First-principles data

r²SCAN gives trigonal Mn7As8 (P-3m1, trigonal) a volume of 17.8 Å³/atom. r²SCAN gives orthorhombic sodium periodate (Pbcn, orthorhombic) a volume of 12.7 Å³/atom. When NaIO4 (I41/a) is measured, the volume is 14.18 Å³/atom (diffraction).